Computed values

When Si: silicon with 1 Au, 2 C and 2 H added, and 2 Si removed, structure a54419 is calculated with our DFT code (PBEsol), the energy from the start is -3.83 eV.

When monoclinic AlTaO4 (No. 13) is calculated with r2SCAN meta-GGA, the shear modulus is 112 GPa and the Young's modulus is 289 GPa.

When WMoO6 (P-1) is calculated with G₀W₀@r²SCAN, the calculated band gap by G0W0 is 3.33 eV.

We ran PET-MAD, by classical dynamics on orthorhombic RbCdZrF7 (No. 63) (element: F, temperature: 800, vacancies: 0) (remark: an upper limit) and found that its log10 of F's tracer diffusion coefficient (or its upper limit) at 800 K in the perfect crystal, in dynamics under a universal potential is -6.46 cm²/s and its log10 of F's ionic conductivity (or its upper limit) at 800 K in the perfect crystal, in dynamics under a universal potential is -1.96 S/cm.

We ran r2SCAN meta-GGA on tetragonal Ca2SbBr (No. 141) and found that its net moment is 0.00 μB per atom.

We ran r²SCAN+rVV10 on BiCdSbO6 (P312) and found that its volume is 13.3 Å³ per atom.

We ran r2SCAN meta-GGA on interstitial He in Y3Nb2Si3 (P63/mcm) and found that its binding energy of one added He atom is -1.34 eV, its volume that one added He atom takes up is 5.3 Å³ and its change of the cell's net moment with one He atom added is -0.54 μB.

When rhombohedral Zr5C4N (No. 166) is calculated with r2SCAN meta-GGA, the volume is 12.9 Å³ per atom.

When rhombohedral Tl3AsSe4 (No. 160) is calculated with r2SCAN meta-GGA, the energy of formation is -0.34 eV per atom.

When orthorhombic ordered Tl3SeI0.5Br0.5 (No. 31) is calculated with HSE06+D3, the net moment is 0.00 μB per atom.

When orthorhombic La2ZrSe5 (No. 62) is calculated with r2SCAN meta-GGA, the energy of formation is -2.08 eV per atom.

When the (01-12) surface of CuScSe2 (P3m1) is calculated with HSE06, with the vacuum from r²SCAN+rVV10, the ionisation energy by HSE06 is 5.38 eV and the electron affinity by HSE06 at the most stable face is 3.86 eV.

We ran HSE06 hybrid DFT on TlZnGaS4 (I-4) and found that its calculated least direct gap is 2.11 eV.

We ran VASP (PBEsol with hybrid band edges) on CuI–40% CuBr solid solution with 10^18.5 cm⁻³ Li doping, grown at 200 °C (anion share 0.8) and found that its log10 of the holes per cm³ is 18.09 and its log10 of the compensating charge per cm³ is 17.32.

When trigonal ZnBeS2 (No. 156) is calculated with r2SCAN meta-GGA, the density is 3.38 g/cm³, the energy above competing phases is 54 meV/atom and the cohesive energy is 3.84 eV/atom.

When cubic KI (No. 225) is calculated with r²SCAN+rVV10, the net moment is 0.00 μB per atom.

We ran r²SCAN+D4 on monoclinic B2S2O9 (No. 5) and found that its density is 2.77 g/cm³ and its energy above competing phases is -57 meV/atom.

We ran r2SCAN meta-GGA on the (1 2 1) face of monoclinic Nd2MgTiO6 (No. 11) and found that its surface energy is 1.42 J/m².

When rhombohedral Ba3AlSnF5 (No. 166) (element: F, temperature: 800, vacancies: 0) is calculated with PET-MAD, by classical dynamics, the activation energy of F's diffusion in the perfect crystal, in dynamics under a universal potential is 1.25 eV.

We ran VASP (PBEsol) on GaP grown in a hydrogen ambient (10^−1 bar, 720 °C, anion share 0.4) with Mg at a doping level of 10^17.35 cm⁻³ and given a post-growth anneal at 550 °C and found that its log10 of the holes per cm³ is 17.31, its acceptor level is 0.0392 eV and its supersaturation is -0.344 eV.

When Co2Ni3RuP3 (Amm2) is calculated with r2SCAN meta-GGA, the density is 8.05 g/cm³, the cohesive energy is 4.91 eV/atom and the states at Fermi level is 0.537 per eV per atom.

We ran r2SCAN meta-GGA on V5Si2 (I4/mcm) (no spin) and found that its energy of formation is -0.27 eV per atom.

When cubic LuYIr2 (No. 225) is calculated with r2SCAN meta-GGA, the net moment is 0.03 μB per atom.

When monoclinic ordered BSe0.5S0.5 (No. 10) is calculated with r²SCAN+rVV10, the density is 3.67 g/cm³, the energy above competing phases is 19 meV/atom and the cohesive energy is 4.94 eV/atom.

When rhombohedral Ba2AuI2 (No. 166) is calculated with rev-vdW-DF2, the energy of formation is -1.26 eV per atom.

When WS2:Ta ([Ta] = 10^19.47 cm⁻³, growth temperature 650 °C, anion share 0.6) is calculated with VASP (PBEsol), the log10 of the holes per cm³ is 18.95, the acceptor level is 0.110 eV, the log10 of the solubility per cm³ is 20.71 and the supersaturation is -0.644 eV.

We ran the study of doping limits (r²SCAN, against HSE06's band edges) on monoclinic Na4ZnO3 (No. 12) and found that its p-type doping limit above the valence-band top is 1.24 eV and its n-type doping limit below the conduction-band bottom is -0.13 eV.

When tetragonal Ta4N5 (No. 87) (compare: mixture) is calculated with LDA against the same mixture, the energy in LDA above the mixture of its competing phases is -18 meV per atom.

When RhGa3 (Cmcm) is calculated with r2SCAN meta-GGA, the energy of formation is -0.45 eV per atom. When RhGa3 (P42/mnm) is measured, the formation enthalpy is -179.6 kJ/mol (powder, high-temperature direct synthesis calorimetry).

When scheelite LiYF4 is calculated with rVV10, the volume is 12.2 Å³ per atom. Experimentally, it has a volume of 11.93 Å³/atom (diffraction).

When tetragonal PrGaSi (No. 109) is calculated with r2SCAN meta-GGA, the energy of formation is -0.79 eV per atom.

We ran PBE segregation energy in McLean's isotherm on Cu with 0.1% Zr, 130 nm grains and Σ5(310) boundaries and found that its solute left in the grains is 0.012 at%.